Simulation summary

ZrNi5 in Cmmm, +0.8% uniaxial strain along [010]; r²SCAN+SOC; volume per atom 12.1 Å³ per atom
cubic Cu3Pt in Pm-3m; HSE12; volume per atom 12.8 Å³ per atom
rhombohedral Al2CaZn in R-3m; r²SCAN-L; volume per atom 21.7 Å³ per atom
cubic ordered Mg0.25Zn0.75O in P-43m; r2SCAN; volume per atom 11.8 Å³ per atom
hexagonal AlCaCu in P-62m; LDA; volume per atom 18.6 Å³ per atom
tetragonal ordered Sr0.5Ca0.5O in P4/mmm; PBEsol; volume per atom 15.3 Å³ per atom
monoclinic Cu2GeSSeTe in P2_1; PET-MAD-S 1.6 (machine-learned potential); volume per atom 22.1 Å³ per atom
tetragonal BiZnZr in I4/mmm; r2SCAN; volume per atom 22.8 Å³ per atom
hexagonal ordered Si0.5Sn0.5 in P6_3mc, (0001) in-plane biaxial strain of +2%; HSE06; volume per atom 28.0 Å³ per atom
trigonal ordered CdS0.25Se0.25Te0.5 in P3m1; LDA; volume per atom 28.8 Å³ per atom
trigonal CSc2 in P-3m1, (0001) in-plane biaxial strain of +0.5%; r2SCAN; volume per atom 18.2 Å³ per atom
monoclinic Cd2K2Po2S in C2/m; LDA; volume per atom 32.3 Å³ per atom
monoclinic ordered Cd0.5Zn0.5Se0.75Te0.25 in C2; r2SCAN; volume per atom 27.0 Å³ per atom
trigonal La2N in P-3m1; r²SCAN+rVV10; volume per atom 26.0 Å³ per atom
RuAs4 in P-1; r²SCAN+D3(BJ)-ATM; volume per atom 18.8 Å³ per atom
tetragonal Cl4CuSr in I4/mcm; SevenNet-l3i5 (machine-learned potential) (remark: not the ground state); volume per atom 25.5 Å³ per atom
monoclinic ordered In0.25Ga0.5Al0.25As0.75P0.25 in Cm; PBEsol; volume per atom 23.3 Å³ per atom
hexagonal InScSe2 in P6_3/mmc, (0001) in-plane biaxial strain of -1%; r²SCAN+rVV10; volume per atom 24.5 Å³ per atom
rhombohedral AlO3Sc in R3c; SG4; volume per atom 9.7 Å³ per atom [experimental value: AlO3Sc (Pnma): volume 9.30 Å³/atom (293 K, diffraction)]
tetragonal AuCs5O2Se in P4/mmm; SevenNet-0 (machine-learned potential); volume per atom 38.9 Å³ per atom
tetragonal Be4CdTe5 in I-4m2, uniaxially strained by -1.6% along [001]; PBEsol; volume per atom 24.0 Å³ per atom
trigonal Ga2Pt2Rh in P-3m1; r2SCAN; volume per atom 15.4 Å³ per atom
rhombohedral BeSe2Zn in R3m, uniaxially strained by +2% along [0001]; MACE-MPA-0 (machine-learned potential); volume per atom 20.9 Å³ per atom
tetragonal CsHgLiS2 in I-4m2; HSE06; volume per atom 26.2 Å³ per atom